When ThFe3Ni2 (P6/mmm, No. 191) is calculated with r²SCAN, the formation enthalpy is -0.1 eV/atom.
When Cs3In2Br9 (P63/mmc) is calculated with r2SCAN+rVV10, the formation enthalpy is -1.5 eV/atom.
We ran r²SCAN on Li2Pd2Sn (R-3m, No. 166) and found that its formation enthalpy is -0.5 eV/atom.
We ran r2SCAN+rVV10 on SrBe(CO3)2 (C2) and found that its formation enthalpy is -2.3 eV/atom.
When PdSiSe (P2_13, No. 198) is calculated with r2SCAN+rVV10, the formation enthalpy is -0.4 eV/atom.
We ran r2SCAN+U on Li6NiCo2O6F3 (P-1) and found that its formation enthalpy is -2.1 eV/atom.
When IrTe6Br3 (R-3c, No. 167) is calculated with r2SCAN+D4, the formation enthalpy is -0.3 eV/atom.
When BiSbF6 (Pm, No. 6) is calculated with r²SCAN, the formation enthalpy is -2.5 eV/atom.
When ScMg3 (Pm-3n, No. 223) is calculated with r²SCAN, the formation enthalpy is 0.1 eV/atom.
When Mg2TlGa (Fm-3m, No. 225) is calculated with r²SCAN, the formation enthalpy is 0.0 eV/atom.
We ran r²SCAN on weberite-type Sm3TaO7 (C222_1, No. 20) and found that its formation enthalpy is -3.7 eV/atom.
We ran r2SCAN+rVV10 on Nb2MoAsTe3 (P2_1/m, No. 11) and found that its formation enthalpy is -0.5 eV/atom.
We ran r²SCAN on Tc2O7 (Pbca) and found that its formation enthalpy is -1.4 eV/atom. In experiments on it, the formation enthalpy is -266 kcal/mol (298 K).
When Li3TmZn5 (P-3m1, No. 164) is calculated with r²SCAN, the formation enthalpy is -0.3 eV/atom.
We ran r2SCAN+rVV10 on CsHgCl3 (P3_221, No. 154) and found that its formation enthalpy is -1.5 eV/atom.
When Nb5N7 (C2/m, No. 12) is calculated with r²SCAN, the formation enthalpy is -1.1 eV/atom.
We ran HSE06 on NaLaSe2 (R-3m, No. 166) and found that its formation enthalpy is -2.0 eV/atom.
We ran r2SCAN+D4 on ScCl3 (R-3) and found that its formation enthalpy is -2.5 eV/atom. As measured, it has a formation enthalpy of -930 kJ/mol (298 K, thermochemical tables).
We ran r2SCAN+rVV10 on Na2CdSnTe4 (I-42m, No. 121) and found that its formation enthalpy is -0.6 eV/atom.
We ran r²SCAN on Sc2Ir6P (Fm-3m) and found that its formation enthalpy is -0.7 eV/atom.
We ran r²SCAN on HoPd2Pb (P6_3/mmc, No. 194) and found that its formation enthalpy is -0.7 eV/atom.
We ran r2SCAN+rVV10 on PtGa2 (Cmce, No. 64) and found that its formation enthalpy is -0.6 eV/atom.
When Heusler Ni2MnSn (Fm-3m, No. 225) is calculated with r²SCAN, the formation enthalpy is -0.2 eV/atom. Experimentally, Ni2MnSn (Fm-3m) has a formation enthalpy of -118.8 kJ/mol (298 K, direct reaction calorimetry).
We ran PBEsol on LiIn (Pm-3m, No. 221) and found that its formation enthalpy is -0.3 eV/atom.
We ran HSE06 on GaSbO4 (P2_1/c, No. 14) and found that its formation enthalpy is -1.6 eV/atom.
We ran r2SCAN+rVV10 on RbBaBi (P63/mmc) and found that its formation enthalpy is -0.9 eV/atom.
We ran r²SCAN on La2Te3Cl (P21/c) and found that its formation enthalpy is -2.0 eV/atom.
We ran r²SCAN on TbRh2P2 (P4/nmm) and found that its formation enthalpy is -1.2 eV/atom.
We ran r2SCAN+U on NaVO2 (R-3m) and found that its formation enthalpy is -2.3 eV/atom.
When KSCN (Pmn2_1, No. 31) is calculated with r²SCAN, the formation enthalpy is -0.5 eV/atom. Measurements on KSCN (Pbcm) find a formation enthalpy of -47 kcal/mol (298 K).
We ran r²SCAN on Hf2ZrS6 (C2/m, No. 12) and found that its formation enthalpy is -1.8 eV/atom.
We ran r2SCAN+rVV10 on NaNbF6 (Fm-3m, No. 225) and found that its formation enthalpy is -3.4 eV/atom.